## Ga2FeTe4 in P-42m, No. 111
GGA-PBE results
remark: not the ground state; doubtful: it includes the strain energy of another functional's geometry
formation energy: -0.2 eV per atom

## Hf2SnBaO6 in Pmm2, No. 25
r2SCAN meta-GGA results
calculated band gap: 3.6 eV

## β-Y2Si2O7, uniaxial strain ∥ [001]: +1%
GW (G0W0 from PBEsol) results
calculated band gap: 6.9 eV

## Pd in Fm-3m
r2SCAN meta-GGA results
volume: 15 Å³ per atom
expt.: volume = 14.71 Å³/atom (diffraction)

## ordered Ge0.625Si0.375 in P3m1, No. 156, uniaxial strain ∥ [11-20]: -0.5%
GGA-PBE results
energy relative to the unstrained cell: 0.252 meV/atom
uniaxial stress, positive in tension: -0.688 GPa

## GaMn3N in P4/mmm, No. 123
GGA-PBEsol results
remark: not the ground state
density of states within about 0.4 eV of the Fermi level: 0.913 states/eV per atom
largest spin moment on one atom: 1.513 μB
expt.: GaMn3N (cubic, Pm-3m): ordered moment = 2.34 μB (for Mn, 4.2 K)

## NiCo2Fe in P4mm, No. 99
EAM (force field) results
shear modulus (Hill average): 58.17 GPa
Young's modulus (Hill average): 155.7 GPa
elastic constant C11: 272.8 GPa
elastic constant C12: 65.62 GPa
elastic constant C13: 145.7 GPa
elastic constant C33: 186.5 GPa

## CuSnO2 in P4mm
rev-vdW-DF2 results
remark: doubtful
density of states within about 0.2 eV of the Fermi level: 0.409 states/eV per atom
mean Fermi velocity: 3.448 10⁵ m/s

## ordered In0.5Ga0.5Se in P3m1, No. 156, biaxially strained by -0.75% in the (0001) plane
r²SCAN+D3(BJ) results
volume: 27 Å³ per atom

## NiCo2Pd in P21/m, No. 11
vdW-DF results
magnetic moment: 1.1 μB per atom

## MnPS3 in C2/m, No. 12
rev-vdW-DF2 results
volume: 20 Å³ per atom

## Bi3SbSe3Te3, sheet
GGA-PBE results
ionization energy: 5.4 eV